L12 Au3Cu, -1% biaxial strain parallel to (110) by HSE06 → average volume per atom 16.2 Å3/atom [measured: unstrained Au3Cu (Pm-3m): volume = 15.76 Å³/atom (diffraction)]
LaGa6Zn in P4/mmm by PBEsol → lowest zone-center optical phonon frequency (negative if imaginary) 43.62 cm^-1, phonon resistivity ρph perpendicular to c at T = 300 K 11.54 μΩ-cm, 300 K lattice-scattering resistivity along c 49.54 μΩ-cm, EPC constant λ 0.455, electronic mean free path at T = 300 K 9.064 nm
MgTiIrGa in F-43m, +2% uniaxial strain along [111], other dimensions held by HSE06 → calculated bandgap 1.54 eV
SrO2 in Immm by r²SCAN → E − E(C2/c) 17.12 meV atom⁻¹
V2Ag5Au3 in No. 38 by PBEsol (remark: doubtful) → calculated bandgap 0.00 eV
MgLaPd2Si in No. 119 by HSE06 → average volume per atom 19.8 Å3/atom
Ti3Au in No. 123, -1% biaxial strain parallel to (001) by HSE12s → calculated bandgap 0.00 eV [measured: unstrained Ti3Au (A15, Pm-3n): band gap = 0 eV (a metal, no gap)]
NbTi2 in Fd-3m by optB88-vdW → average DOS within approximately ±0.2 eV of the Fermi level 1.873 states/eV per atom, spin polarization near the Fermi level 5.89 %, highest spin magnetic moment among all atomic sites 0.658 μB